DFT results

CaCu4P2 [R-3m]
functional: r2SCAN
volume: 14.7 Å³/atom

Cr2O3 [R-3c]
functional: PBE
shear modulus: 100 GPa
Young's modulus: 257 GPa
lab value: shear modulus = 129 GPa, Young's modulus = 276 GPa (probably elevated)

Na2Ag2SnS4 [Ibam]
functional: r²SCAN+rVV10
density: 4.08 g/cm³
cohesive energy: 3.35 eV/atom

LiUSb2 [P4/nmm]
functional: r²SCAN+rVV10
volume: 24.7 Å³/atom